[HSEsol] SnGeSe4, sheet, +1.2% biaxial strain in its plane: ionization energy = 6.42 eV
[rev-vdW-DF2] AlB₃N₂As₂ (No. 25), at p = 2 GPa: hole eff. mass (directional harmonic avg.) = 0.277 m0
[PET-OMAD-S (machine-learned potential)] AlRuLa₂O₆ (No. 123), at p = 3 GPa: cell volume per atom = 11.4 A^3/atom
[GGA-PBEsol] Cd₃S₂Se (No. 139): computed band-gap energy = 0.00 eV
[GGA-PBEsol] ordered Hf₀.₅Ti₀.₅O₂ (No. 14): E − E(P4/mmm) = -137.3 meV/atom
[SevenNet-l3i5 (machine-learned potential)] ordered Hf₀.₅Zr₀.₅N (No. 187): B_0 = 268 GPa
[r²SCAN] Ti2CO2 (I-4m2), +1% uniaxial strain along [100]: cell volume per atom = 12.8 A^3/atom
[GGA-PBE] B2 MgAg (No. 221) (remark: doubtful): cell volume per atom = 18.5 A^3/atom; vs observed: volume 16.85 Å³/atom (diffraction)